Simulation summary

Li2PdH3 (space group Immm) was studied in linear response in PBEsol, where its λ equals 0.70.

the tin phosphide SnP3 (space group R-3m) was studied in linear response in r2SCAN, where its λ equals 0.35.

the titanium indium hydride Ti2InH2 (space group I4/mmm) was studied in linear response in r2SCAN, where its λ equals 0.34.

Ba2MgCd3 (space group R-3m) was studied in linear response in PBEsol, where its λ equals 1.11.

the scandium titanium nitride Sc2TiN3 (space group P-3m1) was studied in linear response in PBEsol, where its λ equals 0.34.

Zr2CN (space group R-3m) was studied in linear response in PBEsol, where its λ equals 0.45.

gamma-MgAgSb was studied in linear response in PBEsol, where its λ equals 0.20.

Within linear response in PBEsol, CsCl-type LuCd (space group Pm-3m) is found to have a λ of 0.31.

Sc2N (space group R-3m) was studied in linear response in PBEsol, where its λ equals 0.31.

Within linear response in r2SCAN, LaAl2Ge2 (space group P-3m1) is found to have a λ of 0.38.

intermetallic Zr2Ti2Cu3 (space group P6/mmm) was studied in linear response in PBEsol, where its λ equals 0.84.

full-Heusler ScAu2Al was studied in linear response in PBEsol, where its λ equals 1.22. Measurements on ScAu2Al (Fm-3m) find an electron–phonon coupling constant of 0.77 (by McMillan's formula, inverted McMillan formula from Tc and the Debye temperature).

the lutetium silicide LuSi (space group Cmcm) was studied in linear response in PBEsol, where its λ equals 0.26.

Within linear response in PBEsol, intermetallic TiCuSn (space group P63mc) is found to have a λ of 0.25.

Y2ON (space group I41/amd) was studied in linear response in r2SCAN, where its λ equals 0.42.

intermetallic Rh2HgBi3 (space group Fmm2) was studied in linear response in PBEsol, where its λ equals 0.45.